When orthorhombic InSe(010) surface in Pnnm, No. 58 (5.6 Å thick film) is calculated with HSEsol, the vacuum work function is 4.8 eV. Experiment gives InSe (R3m) a work function of 4.5 eV ((001) face, XPS secondary-electron cutoff).

When the (11-20) surface of PdNiSi in P3m1 (4.0 Å film) is calculated with DFT-LDA, the vacuum work function is 4.7 eV.

We ran r²SCAN on tetragonal Zr₂TaC₂N(001) surface in I4/mmm, No. 139 (20.5 Å thick film) and found that its vacuum work function is 2.8 eV.

We ran DFT-LDA on the (110) surface of Al2Cu in Immm (11.3 Å film) and found that its vacuum work function is 4.2 eV.

When cubic BaPtGe(001) surface in P2₁3, No. 198 (13.7 Å thick film) is calculated with SCAN, the vacuum work function is 3.0 eV.

When the (11-20) surface of WC-type CrC in P-6m2 (4.0 Å film) is calculated with GGA-PBEsol (remark: doubtful), the vacuum work function is 4.4 eV.

When orthorhombic PtPdSi₂(010) surface in Pmc2₁, No. 26 (12.2 Å thick film) is calculated with GGA-PBEsol, the vacuum work function is 4.9 eV.

When the (001) surface of NiSi in Pmmn (14.0 Å film) is calculated with GGA-PBE, the vacuum work function is 4.6 eV. In experiments on NiSi (Pnma), the work function is 4.82 eV.